Simulation summary

orthorhombic strontium zirconate [Pnma] | HISS | calculated smallest direct gap 6.196 eV
ordered Sc0.25Ga0.25Al0.5N [Cmmm] | GGA-PBEsol | transverse speed of sound in a polycrystal 5.594 km/s | elastic Debye temperature 875.0 K
W2NbSb [P42/mmc] | PET-MAD-S 1.6 (machine-learned potential) | energy of formation 0.15 eV per atom
AlCu [Pm-3m], +0.8% isotropic strain within the (001) plane | GGA-PBEsol (remark: doubtful: the k-mesh, or the interpolation on it, may be too coarse) | volume 12.9 Å³ per atom [experiment: unstrained AlCu (C2/m): volume 14.03 Å³/atom (diffraction)]
RuRh2Pt [I-4m2], +0.5% uniaxial strain along [001] | GGA-PBEsol | density of states within about 0.2 eV of the Fermi level 1.179 states/eV per atom | mean Fermi velocity 4.492 10⁵ m/s | energy relative to the unstrained cell 0.351 meV/atom | uniaxial stress, positive in tension 1.710 GPa
Rb2TaNbS6 [Imm2] | optB88-vdW | mean electron mass 0.74 electron masses
Rh2BaGeAs [Fmm2] | PET-OMAD-S (machine-learned potential) | volume 20.8 Å³ per atom
GaInScY [F-43m] | MACE-MPA-0 (machine-learned potential) (remark: without LO-TO splitting) | top optical phonon 158 cm⁻¹
TiGeTe4 [P2_12_12] | DFT-LDA | volume 27.2 Å³ per atom
LuY2Cu [P4/mmm], on the lattice of LaY2Cu | r²SCAN | resistivity at 300 K 99.5 μΩ cm
β-silicon nitride, under uniaxial strain of -2.25% in the [11-20] direction | r2SCAN+D3(BJ) | mean electronic relative permittivity 4.000 | long-wavelength refractive index (mean over directions) 2.000 [experiment: Si3N4 (β, P63/m): refractive index 2.05 (at 589 nm, least principal value, depends strongly on additives or impurities); unstrained Si3N4 (P63/m): electronic permittivity 4]
ZrIrPdAl [F-43m] | PET-MAD-S 1.6 (machine-learned potential) | elastic constant C11 155.8 GPa | elastic constant C12 191.0 GPa | elastic constant C44 -18.09 GPa
PbTi2O5 [Pmmn], at 3 GPa | GW (G0W0@PBE) | calculated smallest direct gap 4.081 eV
Sc4Ru3Ir [Im-3m] | PET-OMAD-S (machine-learned potential) | bulk modulus 147 GPa
ordered AlAs0.75Sb0.25 [Amm2] | r²SCAN (remark: without LO-TO splitting) | top optical phonon 381 cm⁻¹
InSc3Cd2O8 [R-3m], ε_biax = -3.6% in the (0001) plane, all other strains zero | GGA-PBEsol | lowest optical phonon at the zone centre (negative if imaginary) 77.60 cm⁻¹ | mean electronic relative permittivity 4.603 | long-wavelength refractive index (mean over directions) 2.145 | birefringence (extraordinary less ordinary index) 0.048